Simulation summary

HSEsol predicts that the sodium titanium oxide Na2Ti3O7 in P21/m has a lattice parameter a of 8.501 angstrom, a b-axis length of 3.755 angstrom, a c lattice constant of 9.045 angstrom and an interaxial angle β of 101.67 °.
rev-vdW-DF2 predicts that NiCr2O4 in Fd-3m has a lattice parameter a of 8.264 angstrom. When it is measured, a = 8.32 Å (H1_1 (spinel type), diffraction).
B3LYP predicts that Sr2CuO2Cl2 in I4/mmm has a lattice parameter a of 3.996 angstrom and a c lattice constant of 16.519 angstrom. When it is measured, a = 3.972, c = 15.613 Å (K2NiF4-type body-centred tetragonal, 300 K, neutron diffraction).
DFT (PBEsol) gives TeI4 in I41/amd a lattice parameter a of 16.796 angstrom and a c lattice constant of 11.663 angstrom. As measured, TeI4 (I41/amd) has a = 16.12, c = 11.2 Å (tetragonal, X-ray diffraction).
AM05 predicts that thenardite-type Ag2SO4 has a lattice parameter a of 4.842 angstrom, a b-axis length of 11.950 angstrom and a c lattice constant of 14.412 angstrom. Experimentally, it has a = 5.796, b = 10.224, c = 12.667 Å (diffraction, on the paper's own axes).
BEEF-vdW gives 2-MnP4 in P-1 a lattice parameter a of 5.122 angstrom, a b-axis length of 5.846 angstrom, a c lattice constant of 5.879 angstrom, a unit-cell parameter α of 107.34 °, an interaxial angle β of 115.86 ° and a γ of 93.74 °. In experiments on it, a = 5.861, b = 5.104, c = 5.836 Å (diffraction, on the paper's own axes).
DFT (PBE) gives cubic Laves phase HfV2 a lattice parameter a of 7.319 angstrom. In the lab, HfV2 (Fd-3m) shows a = 7.37 Å (C15 (MgCu2 type), X-ray diffraction).
PBE+D3 predicts that D019 YAl3 in P63/mmc has a lattice parameter a of 6.183 angstrom and a c lattice constant of 4.579 angstrom. Experimentally, it has a = 6.276, c = 4.582 Å (Ni3Sn type, single crystal, X-ray diffraction).
rev-vdW-DF2 gives Cs2CdGe3Se8 in P212121 a lattice parameter a of 7.727 angstrom, a b-axis length of 12.524 angstrom and a c lattice constant of 17.980 angstrom. Measurements on it find a = 7.705, b = 12.682, c = 17.821 Å (293 K, diffraction, on the paper's own axes).
revPBE+D3 gives In4(P2S6)3 in P21/c a lattice parameter a of 6.605 angstrom, a b-axis length of 10.459 angstrom, a c lattice constant of 18.051 angstrom and an interaxial angle β of 107.76 °.
r2SCANh predicts that the cesium bismuth telluride CsBi4Te6 in C2/m has a lattice parameter a of 52.445 angstrom, a b-axis length of 4.414 angstrom, a c lattice constant of 14.736 angstrom and an interaxial angle β of 100.58 °. Experimentally, it has a = 51.92, b = 4.402, c = 14.512 Å (single crystal, 293 K, single-crystal X-ray diffraction, on the paper's own axes).
RPBE predicts that tetragonal TlInSe2 in I4/mcm has a lattice parameter a of 8.557 angstrom and a c lattice constant of 7.093 angstrom. In the lab, it shows a = 8.075 Å.
r2SCAN+rVV10 gives the barium mercury sulfide BaHgS2 in Pmc21 a lattice parameter a of 4.218 angstrom, a b-axis length of 14.363 angstrom and a c lattice constant of 7.337 angstrom. Experiment gives it a = 4.217, b = 14.409, c = 7.335 Å (296 K, diffraction, on the paper's own axes).
r2SCAN+rVV10 predicts that Nb3Au intermetallic in Pm-3n has a lattice parameter a of 5.203 angstrom. Experimentally, Nb3Au (Pm-3n) has a = 5.202 Å (A15).
DFT (PBE) predicts that B2 YRh in Pm-3m has a lattice parameter a of 3.434 angstrom. Experimentally, it has a = 3.41 Å (CsCl type, 298 K).
r2SCAN+D3 gives hcp Mg a lattice parameter a of 3.154 angstrom and a c lattice constant of 5.111 angstrom. When it is measured, a = 3.203, c = 5.199 Å (hexagonal).
r2SCAN meta-GGA gives ScAu2 in I4/mmm a lattice parameter a of 3.541 angstrom and a c lattice constant of 8.755 angstrom. When it is measured, a = 3.508, c = 8.725 Å (MoSi2 type).
DFT-LDA predicts that pyrochlore La2Hf2O7 in Fd-3m has a lattice parameter a of 10.621 angstrom. As measured, it has a = 10.78 Å (pyrochlore).
PBE+U gives half-Heusler YNiSb a lattice parameter a of 6.381 angstrom. When YNiSb (F-43m) is measured, a = 6.312 Å (diffraction).
revPBE+D3 predicts that Cs2CdGe3S8 in P212121 has a lattice parameter a of 7.418 angstrom, a b-axis length of 12.210 angstrom and a c lattice constant of 17.105 angstrom. As measured, it has a = 7.419, b = 12.51, c = 17.084 Å (293 K, diffraction, on the paper's own axes).
r2SCAN+D4 predicts that NaCl-type YbTe has a lattice parameter a of 6.246 angstrom. In experiments on YbTe (Fm-3m), a = 6.359 Å.
B3LYP gives cubic KZnF3 a lattice parameter a of 4.106 angstrom. Experiment gives KZnF3 (Pm-3m) a = 4.055 Å (cubic perovskite, X-ray diffraction).
LAK predicts that CsGeB3O7 in Pna21 has a lattice parameter a of 9.624 angstrom, a b-axis length of 9.798 angstrom and a c lattice constant of 7.044 angstrom. Experimentally, CsGeB3O7 (Pna21) has a = 9.542, b = 9.823, c = 7.009 Å (293 K, diffraction, on the paper's own axes).
LAK predicts that Heusler Co2MnSi in Fm-3m has a lattice parameter a of 5.658 angstrom. When Co2MnSi (Fm-3m) is measured, a = 5.654 Å (L2_1 Heusler).